{"formula": "Ni₃AgCu₂Bi₂", "sg": "Pmm2", "case": "-1.6% uniaxial strain along [010]", "xc": "DFT (PBE)", "longest distance from Cu to its first shell of neighbours [Å]": 2.933, "mean transverse strain [%]": 0.718}
{"formula": "CdHgSeTe", "sg": "P3m1", "xc": "PET-OMat-S (machine-learned potential)", "remark": "without LO-TO splitting", "highest zone-center phonon frequency [cm-1]": 148}
{"formula": "Zr₂Ag", "sg": "I4/mmm", "case": "at 1.5 GPa", "xc": "rev-vdW-DF2", "density of states within about 0.2 eV of the Fermi level [states/eV per atom]": 0.687, "mean Fermi velocity [10⁵ m/s]": 4.144}
{"formula": "zinc-blende molybdenum mononitride", "xc": "r2SCAN meta-GGA", "volume [Å³/atom]": 12.4, "experimental value": "MoN (P63mc): volume 10.01 Å³/atom (diffraction)"}
{"formula": "ReCoCuPb", "sg": "F4̄3m", "case": "on the lattice of MnCoCuPb", "xc": "DFT (PBE)", "density of states within about 0.2 eV of the Fermi level [states/eV per atom]": 0.719, "mean Fermi velocity [10⁵ m/s]": 2.852, "spin polarisation near the Fermi level [%]": 8.91, "largest spin moment on one atom [μB]": 1.354}
{"formula": "DyFeGe", "sg": "Pnma", "xc": "DFT (PBE)", "formation energy [eV/atom]": -0.51}
{"formula": "indium monotelluride", "sg": "Fm3̄m", "case": "-3% uniaxial strain along [001]", "xc": "DFT (PBE)", "remark": "doubtful", "energy relative to the unstrained cell [meV/atom]": 7.425}
{"formula": "palladium(II) selenide", "sg": "Fm3̄m", "xc": "optB86b-vdW", "remark": "doubtful: it includes the strain energy of another functional's geometry", "energy relative to the P42/m structure [meV/atom]": 78.14}